Ta3N5 (Cmcm), (001) surface, 15.4 Å film
functional: LDA
valence band maximum below the vacuum level: 4.82 eV
measured: Ta3N5 (orthorhombic, Cmcm): ionisation energy = 6.2 eV (nanostructure, UPS)

BiSbSeTe$_{2}$ (C2/m), ultrathin sheet, N = 2 layers
functional: PBE+D3
valence band maximum below the vacuum level: 4.92 eV

1T-tin(IV) selenide, ultrathin sheet, layer count 1
functional: LDA
valence band maximum below the vacuum level: 6.12 eV

GeSiO$_{4}$ (010) (Cmmm), 6.1 Å thick
functional: PBE
valence band maximum below the vacuum level: 7.81 eV

InGaS$_{2}$ (P3m1), ultrathin sheet, N = 2 layers
functional: LDA
valence band maximum below the vacuum level: 6.28 eV

CaBrCl (P2/m), (110) surface, 3.5 Å film
functional: PBEsol
valence band maximum below the vacuum level: 6.43 eV

Ga2PSb (P3m1), (11-20) surface, 4.1 Å film
functional: r2SCAN
valence band maximum below the vacuum level: 5.54 eV

NbReS$_{4}$, tantalum at the niobium position (Ta$_{\mathrm{Nb}}$) in a sheet, 16.7% Ta substitution
functional: HSE06@PBE
valence band maximum below the vacuum level: 6.04 eV

Ag$_{3}$AuS$_{2}$ (0001) (R32), 8.2 Å thick
functional: HSE06@PBE
valence band maximum below the vacuum level: 6.63 eV

Pb$_{5}$S$_{4}$Te (010) (C2/m), 8.6 Å thick
functional: r2SCAN
valence band maximum below the vacuum level: 4.90 eV

SnGeSb4Se8, sheet
functional: rSCAN
remark: doubtful
valence band maximum below the vacuum level: 5.65 eV

SnPtS$_{2}$Se$_{2}$ (Pm), ultrathin sheet, layer count 1
functional: rev-vdW-DF2
remark: doubtful
valence band maximum below the vacuum level: 6.10 eV

GeSi$_{5}$ (100) (I-4m2), d$_{slab}$ = 3.9 Å, hydrogen termination
functional: HSE06@PBE
valence band maximum below the vacuum level: 5.51 eV

Zn$_{2}$STe (11-20) (R3m), 6.1 Å thick
functional: PBE0@PBE
valence band maximum below the vacuum level: 6.46 eV

3R-tungsten disulphide, ultrathin sheet, layer count 1
functional: PBE
valence band maximum below the vacuum level: 5.73 eV
measured: WS2 (R3m): ionisation energy = 5.74 eV (film, 1 layer)

CsBaI$_{3}$ (010) (Pnma), 10.5 Å thick
functional: r2SCAN
valence band maximum below the vacuum level: 6.05 eV

zinc blende ZnO (110), 11.3 Å thick
functional: PBE0@PBE
valence band maximum below the vacuum level: 7.82 eV
measured: ZnO (P63mc): ionisation energy = 7.82 eV (photoemission threshold)

monoclinic silver(I) carbonate (001), 5.0 Å thick
functional: PW91
valence band maximum below the vacuum level: 5.81 eV

Pb$_{4}$SnTe$_{5}$ (11-20) (R-3m), 9.1 Å thick
functional: rSCAN
valence band maximum below the vacuum level: 4.86 eV

ZnSnBr$_{6}$, ultrathin sheet
functional: HSEsol
valence band maximum below the vacuum level: 8.10 eV

LiCuBr$_{2}$ (P-4m2), ultrathin sheet, N = 2 layers
functional: rSCAN
valence band maximum below the vacuum level: 5.70 eV

hexagonal-diamond germanium (11-20) (P6$_{3}$/mmc), d$_{slab}$ = 12.0 Å, hydrogen termination
functional: PBE
valence band maximum below the vacuum level: 4.36 eV

GaAlN$_{2}$ (100) (P-4m2), 14.1 Å thick
functional: LDA
valence band maximum below the vacuum level: 5.93 eV

B$_{2}$Te$_{5}$ (100) (I4/m), 11.5 Å thick
functional: r2SCAN
valence band maximum below the vacuum level: 5.28 eV

W$_{2}$Se$_{3}$S (Cm), ultrathin sheet, N = 2 layers
functional: optB86b-vdW
remark: doubtful
valence band maximum below the vacuum level: 5.44 eV

CaMg$_{2}$Bi$_{2}$ (11-20) (P-3m1), 4.7 Å thick
functional: HSE06@PBE
valence band maximum below the vacuum level: 4.76 eV

diindium pentatelluride (100) (I4/m), 12.0 Å thick
functional: PBEsol
valence band maximum below the vacuum level: 5.38 eV

Li3Zn2SbO6 (C2/m), (010) surface, 9.0 Å film
functional: LDA
valence band maximum below the vacuum level: 6.05 eV

NaCrSe$_{2}$, (11-20) slab, approximately 8 Å thick, indexed in the ordered unit cell, with Ag on the outermost Na sites
functional: PBE
valence band maximum below the vacuum level: 4.90 eV

K2Se3 (Cmc21), (110) surface, 6.0 Å film
functional: LDA
valence band maximum below the vacuum level: 4.40 eV

rhombohedral aluminium carbide (11-20), 8.3 Å thick
functional: HSE06
valence band maximum below the vacuum level: 5.23 eV

GaAlS$_{3}$ (100) (C2/m), 22.7 Å thick
functional: PBE
valence band maximum below the vacuum level: 6.04 eV